Calculated properties

| crystal | space group | case | method | remark | result | expt. |
|---|---|---|---|---|---|---|
| ordered Sc0.5Al0.5N | R-3m | (11-20) surface, 9.1 Å film | rev-vdW-DF2 | doubtful: it includes the strain energy of another functional's geometry | specific surface energy 2.91 J m-2 | - |
| PtZrGe | F-43m | (1 1 0) surface, 4.3 Å film | r2SCAN meta-GGA | doubtful: it includes the strain energy of another functional's geometry | specific surface energy 1.91 J m-2 | - |
| ilmenite-type MgSnO3 | R-3 | (0001) surface, 18.8 Å film | GGA-PBE | - | ionization energy 6.12 eV | - |
| rhombohedral Bi2Te3 | R-3m | sheet, 2 layers | DFT-LDA | - | computed minimum vertical band gap 0.565 eV | bulk Bi2Te3 (R-3m): smallest direct gap 0.18 eV |
| ordered CuIn0.5Al0.5O2 | P-3m1 | neutral Al-on-In antisite, 32-atom cell | GGA-PBEsol | - | computed largest energy gap near the Fermi level 0.887 eV; computed electronic gap between occupied and empty levels 0.887 eV | - |
| ZrTe2 | P-3m1 | Br substituting for Te, under -0.75% of biaxial strain in the (0001) plane, 25% Br | LDA+SOC | - | density of electronic states g(E) within roughly 0.4 eV on either side of the Fermi level 0.504 states/eV per atom | - |
| 2H graphite (carbon) | - | 2D form, 3 layers | rev-vdW-DF2 | doubtful | work function 4.58 eV | C (bilayer graphene, P63/mmc): work function 4.69 eV (few layers, 2 layers, 300 K, scanning Kelvin probe microscopy) |
| ordered Ta0.5Nb0.5As0.5P0.5 | Imm2 | (0 1 0) surface, 6.9 Å film | GGA-PBE | - | specific surface energy 2.41 J m-2 | - |
| Y3ScCu4 | Im-3m | neutral Y vacancy, 32-atom cell | r2SCAN meta-GGA | - | density of electronic states g(E) within roughly 0.4 eV on either side of the Fermi level 0.682 states/eV per atom | - |
| NiPtFeMn | R3m | (11-20) surface, 8.0 Å film | GGA-PBEsol | not the ground state | specific surface energy 2.28 J m-2 | - |
| ordered PtGe0.5Si0.5 | Pmma | (1 0 0) surface, 7.5 Å film | GGA-PBEsol | - | work function 4.96 eV | - |
| WMoS3Te | Pmn21 | - | PBE+D3(BJ) | - | reciprocal of the direction-averaged inverse hole effective mass 0.857 m₀ | - |